Crystal	Symmetry	experiment	Theory	Result
MgCdZnS3	Imm2	-	r²SCAN	D_calc 3.678 g/cc; mean NN distance 2.415 Å; lattice parameter along the a axis 3.974 Å; b lattice parameter 3.979 Å; c-axis length 17.03 Å; average of the 4 shortest interatomic distances from the S site 2.445 Å
Ge4Sn2SiC	Pm	-	r²SCAN	D_calc 5.359 g/cc; mean NN distance 2.289 Å; lattice parameter along the a axis 6.899 Å; b lattice parameter 3.898 Å; c-axis length 6.950 Å; conventional unit cell angle β 109.6 degrees
Al6Pt4NbTa	I4/mmm	-	r²SCAN	D_calc 11.03 g/cc; mean NN distance 2.601 Å; lattice parameter along the a axis 4.043 Å; c-axis length 22.39 Å; average of the 8 shortest interatomic distances from the Pt site 2.692 Å
SiSn	R-3m	-	r²SCAN	D_calc 4.511 g/cc; mean NN distance 2.549 Å; lattice parameter along the a axis 4.213 Å; c-axis length 42.19 Å; average of the 4 shortest interatomic distances from the Sn site 2.715 Å
WGe	P213	-	GGA-PBEsol	D_calc 14.03 g/cc; mean NN distance 2.487 Å; lattice parameter along the a axis 4.951 Å; average of the 13 shortest interatomic distances from the W site 2.833 Å
PtTaSr	P4/nmm	-	r²SCAN	D_calc 10.01 g/cc; mean NN distance 2.847 Å; lattice parameter along the a axis 4.664 Å; c-axis length 7.070 Å; average of the 4 shortest interatomic distances from the Ta site 2.595 Å
AlMoTi6C4	P-6m2	-	r²SCAN	D_calc 5.056 g/cc; mean NN distance 2.228 Å; lattice parameter along the a axis 3.032 Å; c-axis length 18.90 Å; average of the 12 shortest interatomic distances from the Mo site 2.980 Å
InK2CsCl4	P2/m	-	HSE06	D_calc 2.756 g/cc; mean NN distance 3.216 Å; lattice parameter along the a axis 7.997 Å; b lattice parameter 4.621 Å; c-axis length 8.075 Å; conventional unit cell angle β 109.2 degrees
Ru2LaAs2	I4/mmm	a = 4.183, c = 10.59 Å (polycrystal)	GGA-PBEsol	D_calc 8.902 g/cc; mean NN distance 2.590 Å; lattice parameter along the a axis 4.170 Å; c-axis length 10.53 Å; average of the 16 shortest interatomic distances from the La site 3.312 Å
Cu4Mg4As3P	I4mm	-	r²SCAN	D_calc 5.235 g/cc; mean NN distance 2.527 Å; lattice parameter along the a axis 5.556 Å; c-axis length 12.48 Å; average distance d_avg from As to the 9 nearest atoms 2.676 Å; average distance d_avg from P to the 9 nearest atoms 2.623 Å
Ge2C	Imm2	-	r²SCAN	D_calc 5.797 g/cc; mean NN distance 2.065 Å; lattice parameter along the a axis 3.469 Å; b lattice parameter 10.48 Å; c-axis length 4.957 Å; average of the 4 shortest interatomic distances from the C site 2.042 Å
CdMg2Te2Se	Cmc21	-	r²SCAN	D_calc 4.309 g/cc; mean NN distance 2.666 Å; lattice parameter along the a axis 13.45 Å; b lattice parameter 7.759 Å; c-axis length 7.318 Å; average distance d_avg from Te to the 4 nearest atoms 2.806 Å
ZnCd3RbPAs2	Pmm2	-	r²SCAN	D_calc 5.462 g/cc; mean NN distance 2.779 Å; lattice parameter along the a axis 4.340 Å; b lattice parameter 4.451 Å; c-axis length 10.53 Å; average of the 4 shortest interatomic distances from the Cd site 2.722 Å
BaNb2O6	C2/m	BaNb2O6 (orthorhombic): density = 5.44 g/cm³ (298 K)	r²SCAN	D_calc 4.929 g/cc; mean NN distance 1.959 Å; lattice parameter along the a axis 9.911 Å; b lattice parameter 3.909 Å; c-axis length 7.851 Å; conventional unit cell angle β 111.8 degrees
W2CaBaO8	I-4	-	r²SCAN	D_calc 6.230 g/cc; mean NN distance 1.921 Å; lattice parameter along the a axis 5.469 Å; c-axis length 12.00 Å; average distance d_avg from Ca to the 8 nearest atoms 2.556 Å; average distance d_avg from Ba to the 8 nearest atoms 2.688 Å
Ga2PtSr	R-3m	-	r²SCAN	D_calc 7.876 g/cc; mean NN distance 2.745 Å; lattice parameter along the a axis 4.311 Å; c-axis length 16.59 Å; average of the 6 shortest interatomic distances from the Ga site 2.678 Å